First-principles data

Ba2RuNbO6 in P4/mmm, #123, nitrogen on the oxygen site (next to 2 Nb), 16.7% N by DFT (PBE) (remark: doubtful) -> N(E) within ~0.4 eV of E_F 0.335 states/eV per atom, total spin magnetic moment of the cell 1.943 Bohr magnetons, max. atomic spin moment m_s 1.289 Bohr magnetons
Zr4CN3 in Pm-3m, #221 by MACE-MPA-0 (machine-learned potential) -> atomic volume 12.4 Å^3/atom
NiAl(001) in P213, #198, 4.6 Å film by PW91 -> surface energy per unit area 1.71 J m-2
VO2(R), (100) slab, 9.2 Å film by DFT-LDA -> N(E) within ~0.2 eV of E_F 0.463 states/eV per atom, spin polarisation in the vicinity of the Fermi level 79.92 %, max. atomic spin moment m_s 1.314 Bohr magnetons
V4Zn5 in I4/mmm, #139 by DFT-LDA (remark: doubtful: the average over energy may be far from the value at the Fermi level itself, and can even change the other way) -> N(E) within ~0.4 eV of E_F 0.642 states/eV per atom
In2PSb in P3m1, #156 by PET-MAD-S 1.6 (machine-learned potential) -> atomic volume 30.1 Å^3/atom
RuGeO4(010) in Cmmm, #65, 9.5 Å film by DFT (PBE) (remark: doubtful: it includes the strain energy of another functional's geometry) -> surface energy per unit area 1.31 J m-2
TaNbN2 in P-6m2, #187, neutral nitrogen-site vacancy, 36-atom cell, from the pure elements by r2SCAN meta-GGA (remark: doubtful: it includes the strain energy of another functional's geometry) -> E_f 5.07 eV
wurtzite GaP(10-10) in P63mc, #186, 13.3 Å film by DFT (PBEsol) -> electron affinity χ 3.96 eV; vs experiment: GaP (F-43m): electron affinity 3.8 eV
GeSiO4 in C2, neutral F interstitial, 36-atom cell, from the pure elements by r2SCAN+D3(BJ) (remark: doubtful: it includes the strain energy of another functional's geometry) -> E_f 0.03 eV
AlBN2(010) in Pmc21, #26, 15.0 Å film by HSE06@PBE -> calculated bandgap 3.27 eV
InGaAlAs3 in Imm2, #44 by DFT (PBE) -> cell parameter a 4.160 angstrom, lattice constant b 4.166 angstrom, lattice parameter c 17.68 angstrom, D_calc 4.729 g/cc, average nearest-neighbor distance 2.525 angstrom, closest atom–atom distance 2.494 angstrom
C49 ZrSi2(001), 5.5 Å film by AM05 -> N(E) within ~0.2 eV of E_F 0.499 states/eV per atom
2H-BaMnO3 in P63/mmc, (11-20) surface, 5.8 Å film by DFT (PBEsol) (remark: not the ground state) -> ionization potential 3.82 eV
GeSi13 in R3m, #160 by MACE-MPA-0 (machine-learned potential) -> incompressibility 85 GPa
Cs2BrI in P4/mmm by r2SCAN meta-GGA -> atomic volume 44.7 Å^3/atom
Mo2C in Pbcn, (001) surface, 5.2 Å film by DFT (PBE) -> work function Φ 4.15 eV; vs experiment: Mo2C (phase not stated): work function 4.74 eV
Si7C3Ge4 in Imm2, #44, gallium on the silicon site (site 6 of 7), 7.14% Ga by DFT (PBEsol) -> cell parameter a 3.472 angstrom, lattice constant b 3.558 angstrom, lattice parameter c 35.96 angstrom, ⟨d_NN⟩ (dopant site, 2-fold coordination) 2.125 angstrom, change in cell volume per atom 0.561 %
SnGeTe2 in Cm, (010) surface, 8.6 Å film by HSE06 hybrid DFT -> calculated bandgap 0.81 eV
NiCuAl2 in P4/mmm, #123 by DFT (PBEsol) -> N(E) within ~0.2 eV of E_F 0.225 states/eV per atom, average v_F 8.790 10⁵ m/s
Ga3Al2AsSb4 in Imm2, #44 by DFT (PBEsol) -> atomic volume 27.5 Å^3/atom
ScAgGe in P31m, #157, neutral native silver interstitial, 27-atom cell, from the pure elements by PET-OMAD-S (machine-learned potential) -> E_f 3.21 eV
Ga2PAs in P3m1, #156 by PBE0 -> calculated largest energy gap near the Fermi level 2.408 eV, calculated energy of the lowest unoccupied state relative to the highest occupied state 2.408 eV; vs experiment: Ga2PAs (alloy, F-43m): band gap 2.0 eV (300 K)
Ga3Al2As5 in Cm, #8 by DFT (PBEsol) -> cell parameter a 13.34 angstrom, lattice constant b 4.028 angstrom, lattice parameter c 9.848 angstrom, D_calc 4.603 g/cc, average nearest-neighbor distance 2.461 angstrom, lattice angle β of the conventional cell 119.6 °